First-principles data

Compound & Space group & Case & Functional & Remark & Result & experiment \\
\hline
WMo3Se5Te3 & P3m1 & - & DFT (PBE) & doubtful: it includes the strain energy of another functional's geometry & E$_{f}$ -0.42 eV atom⁻¹ & - \\
AgBiSCl2 & Cmcm & - & DFT-LDA & - & theoretical energy band gap 0.91 eV & - \\
MnCu$_{3}$N & P4/mmm & - & DFT-LDA & not the ground state & theoretical energy band gap 0.00 eV & - \\
zinc difluoride & Fm-3m & - & DFT (PBE) & - & volume 10.9 Å^3/atom & ZnF2 (P42/mnm): volume = 11.56 Å³/atom (diffraction) \\
Pb$_{2}$SnTiO$_{6}$ & Pmm2 & - & PBE+U & - & theoretical lowest direct bandgap 1.733 eV & - \\
yttrium niobate & P2$_{1}$ & - & GW (G0W0@PBE) & - & theoretical energy band gap 3.96 eV & YNbO4 (C2/c): optical gap = 4.4 eV (at an unstated temperature, from Tauc plots of transmittance, on a single crystal) \\
TiV2 & Fd-3m & +0.75% uniaxial strain along [111] & MEAM (force field) & - & ΔE vs. the undeformed cell 0.454 meV per atom; uniaxial stress (tension positive) 1.300 GPa & - \\
NbAl$_{2}$ & I4/mmm & - & DFT (PBEsol) & - & theoretical energy band gap 0.00 eV & - \\
RbBiO$_{3}$ & Pm-3m & uniaxially strained by -2.4% along [110] & DFT (PBE) & - & DOS within ~0.2 eV of E$_{F}$ 0.396 states/eV per atom & - \\
Nb$_{2}$WMoSe$_{8}$ & Imm2 & - & DFT-LDA & doubtful: it includes the strain energy of another functional's geometry & E$_{f}$ -0.75 eV atom⁻¹ & - \\
platinum(IV) sulfide & Pa-3 & - & GFN1-xTB (tight binding) & - & volume 17.8 Å^3/atom & PtS2 (P-3m1): volume = 18.26 Å³/atom (diffraction) \\
violarite (FeNi$_{2}$S$_{4}$) & - & (110) biaxial strain, ε = -1.5% & PET-MAD-S 1.6 (machine-learned potential) & - & volume 14.2 Å^3/atom & unstrained FeNi2S4 (Fd-3m): volume = 15.14 Å³/atom (diffraction) \\
TiSiO4 & P2 & -1.5% biaxial strain in the (001) plane & DFT (PBEsol) & doubtful & electron effective mass m* 5.15 m0 & - \\
AuSbS2 & P3m1 & - & PBEsol+D3(BJ) & doubtful: it includes the strain energy of another functional's geometry & E$_{f}$ 0.04 eV atom⁻¹ & - \\
Si$_{2}$CGe & P-4m2 & - & DFT (PBE) & - & DOS within ~0.2 eV of E$_{F}$ 0.202 states/eV per atom & - \\
zinc blende niobium mononitride & - & - & PET-OMat-S (machine-learned potential) & - & relative energy E$_{rel}$ vs. the WC-type polymorph 433.6 meV per atom & - \\